Computed values

Calculations on a (110) slab of B2 cobalt aluminide (14.1 Å thick) with LDA (remark: doubtful: it includes the strain energy of another functional's geometry) yield a surface formation energy of 2.52 J m-2.
Calculations on a sheet of 1T-SnSSe (5-layer-thick film) with PBE+D3(BJ) (remark: doubtful) yield an ionization potential of 6.36 eV.
With GGA-PBEsol, we obtain for a (10-10) slab of C14 Mg2Y (5.2 Å thick) a work function φ of 3.40 eV.
Calculations on the neutral point defect V(W) (next to 3 S and 3 Se) in rhombohedral ordered WS1.5Se0.5 (R3m, No. 160) (24 atoms per supercell, pure elements as reference) with r2SCAN+D3(BJ) yield an energy of formation of 5.58 eV.
Calculations on a sheet of triclinic MoTe4Br (P-1, No. 2) (2-layer-thick film) with PBE+D3(BJ) yield a cleaving energy of 0.43 J m-2.
Calculations on a sheet of monoclinic TiMoS4 (Cm, No. 8) (2-layer-thick film) with PBE+D3(BJ) yield a calculated bandgap of 0.00 eV.
Calculations on a (0001) film of ordered Hf0.25Ti0.75 (roughly 9 Å in thickness, outermost Hf sites occupied by In) with LDA yield a net spin moment of 0.03 μB per atom.
With GGA-PBEsol, we obtain for NbMoN2 (P-6m2) an electronic density of states near the Fermi level (within about 0.4 eV) of 0.453 states/eV per atom.
Calculations on the neutral point defect V(O) (site 1 of 4) in trigonal Mg4GeSiO8 (P3m1, No. 156) (28 atoms per supercell, pure elements as reference) with r²SCAN yield an energy of formation of 4.43 eV.
Calculations on a (001) slab of anti-PbCl2-type cesium selenide (10.7 Å thick) with r²SCAN yield a mean nearest-neighbor separation of 3.508 Å, a film thickness t from the outermost nuclear positions of 9.168 Å and a minimum atomic pair distance r_min of 3.468 Å.
Calculations on the (11-20) surface of Cd3S2Se (P3m1) (8.5 Å film) with HSE06@PBE yield a calculated minimum direct band gap of 2.336 eV.
With r²SCAN, we obtain for monoclinic In2Ga3AlSb5As (Cm, No. 8) a formation energy from the elements of -0.24 eV per atom.
With LDA, we obtain for a sheet of MnBiSbTe4 (R3m) (1 layer) a net spin moment of 0.71 μB per atom.
Calculations on a (001) slab of orthorhombic diiron nitride (Fe2N) (Pbcn, No. 60) (4.7 Å thick) with GGA-PBEsol yield a work function φ of 3.69 eV.
Calculations on the neutral point defect C(i) in hexagonal Zr3O (P6_322, No. 182) (O-rich limit, 24-atom supercell) with GGA-PBE yield an energy of formation of -1.71 eV.
Calculations on a (010) film of TiMo (~9 Å thick ({110} of the parent cubic lattice), outermost Ti replaced by Ta) with GGA-PBEsol yield a mean nearest-neighbor separation of 2.644 Å, a geometric thickness (center to center of the outermost atoms) of 7.049 Å and a substituent–host nearest-neighbor distance in the film of 2.648 Å.
With MACE-MPA-0+D3(BJ) (machine-learned potential), we obtain for Bi substituting for S (site 5 of 5) in Mo4S5Se3 (P3m1) (1 in 15) a substitutional energy of 2.36 eV.
With revPBE, we obtain for a (10-10) slab of CsNiCl3-type cesium cadmium bromide (13.7 Å thick) a calculated bandgap of 3.33 eV. When bulk CsCdBr3 (P63/mmc) is measured, the optical gap is 4.1 eV (experimental value quoted from earlier work).
With HSE, we obtain for a (100) slab of orthorhombic InGa2Sb3 (Imm2, No. 44) (8.8 Å thick) an ionization potential of 4.91 eV.
With LDA, we obtain for the neutral point defect Al(In) (site 1 of 2) in orthorhombic ordered In0.75Al0.25As (Pmm2, No. 25) (cell size N_atoms = 32) a calculated energy gap between occupied and unoccupied states of 0.043 eV.
With r²SCAN, we obtain for cubic VIr3 (Pm-3m, No. 221) a volume per atom of 13.8 Å^3/atom. Experimentally, VIr3 (Pm-3m) has a volume of 13.85 Å³/atom (diffraction).
Calculations on the point defect Cu(Pt) (6-fold site) in hexagonal LaPt5 (P6/mmm, No. 191) (Cu doping level: 10%) with LDA yield an electronic density of states near the Fermi level (within about 0.4 eV) of 0.676 states/eV per atom.
Calculations on orthorhombic KNaSe (Pnma, No. 62) with GGA-PBE yield a volume per atom of 28.9 Å^3/atom. Measurements on it find a volume of 28.00 Å³/atom (diffraction).
Calculations on a (001) slab of tetragonal yttrium chromate(V) (YCrO4) (I4_1/a, No. 88) (5.6 Å thick) with GGA-PBEsol yield a surface formation energy of 0.71 J m-2.